How well do first-principles methods describe C8H8O4Zn (P-1)?

Volume. Calculations give 9.32 Å³/atom with r2SCAN+rVV10. Measurements give 9.98 Å³/atom (293 K, diffraction).